First-principles data

We ran TASK on Cs2NaInBr4 (space group P2/m) (on the lattice of Cs2NaInI4) and found that its theoretical smallest direct gap is 5.128 eV.

We ran HSE06 on Ta4Rh4Ga2BiSb (space group I-4) and found that its theoretical smallest direct gap is 1.413 eV.

We ran HSE06 on SrMgTe2 (space group R-3m) and found that its theoretical smallest direct gap is 2.783 eV and its hole effective mass mh* harmonically averaged over directions is 0.318 mₑ.

When Pb4CdSnSe6 (space group P-3m1) is calculated with B1WC, the theoretical smallest direct gap is 0.793 eV.

When HfZrGe2O8 (space group Cm) (at 5 GPa) is calculated with PBEsol, the theoretical smallest direct gap is 4.175 eV.

We ran PBEsol on RbLiWO4 (space group I-4) (ε_[001] = -2.4%, uniaxial) and found that its theoretical smallest direct gap is 5.042 eV.

When Y2TeSeF2 (space group C2/m) is calculated with HSE06, the theoretical smallest direct gap is 1.692 eV.

We ran HSE06 on KNaCa2Cl2Br4 (space group Amm2) and found that its theoretical smallest direct gap is 5.660 eV.

When CClN (space group Pmmn) is calculated with GW (G0W0@PBE), the theoretical smallest direct gap is 9.177 eV.

We ran B3PW91 on MgGeO3 (magnesium metagermanate) (space group R32) and found that its theoretical smallest direct gap is 5.289 eV. In experiments on MgGeO3 (Pbca), the optical gap is 5.68 eV (polycrystal, 295 K, diffuse reflectance).

When BeCd3S4 (space group I-42m) (same cell size and shape as BeCd3Se4) is calculated with r²SCAN+SOC, the theoretical smallest direct gap is 1.707 eV.

When wurtzite BP (space group P63mc) (+3% uniaxial strain along [11-20], other dimensions held) is calculated with GFN1-xTB (tight binding), the theoretical smallest direct gap is 2.395 eV. Experiment gives BP (F-43m) a smallest direct gap of 4.25 eV (film, photo- and electroreflectance).

When In3BP3Sb (space group Amm2) is calculated with rSCAN, the theoretical smallest direct gap is 0.540 eV.

We ran PBE0 on Be3Cd3S5Se (space group P3m1) and found that its theoretical smallest direct gap is 3.092 eV.

When Cs2LiAlF6 (space group P-3m1) is calculated with r²SCAN+D3(BJ), the theoretical smallest direct gap is 8.296 eV.

When In2TaNbO8 (space group P2) (-0.75% biaxial strain in the (010) plane) is calculated with LDA, the theoretical smallest direct gap is 3.512 eV.

When monoclinic arsenic(III) telluride is calculated with LDA, the theoretical smallest direct gap is 0.469 eV. Experimentally, it has a band gap of 1.0 eV (298 K).

We ran HSE06 on Cs3SeO4H (space group P-43m) and found that its theoretical smallest direct gap is 4.099 eV.

We ran r²SCANh on Ga3PAsSb (space group Cm) and found that its theoretical smallest direct gap is 0.569 eV.

We ran HSE06+D3(BJ) on TeSe2 (space group R-3m) (+2% biaxial strain in the (0001) plane) and found that its theoretical smallest direct gap is 0.264 eV.

We ran r²SCAN+SOC on Na2MgSnBr6 (space group R3) and found that its theoretical smallest direct gap is 3.512 eV.

We ran N12-SX on HfS2 (space group R-3m) and found that its theoretical smallest direct gap is 3.065 eV.

When SrCaS2 (space group R-3m) is calculated with GLLB-SC, the theoretical smallest direct gap is 5.404 eV.

We ran HSE12s on normal spinel magnesium aluminium oxide and found that its theoretical smallest direct gap is 7.607 eV.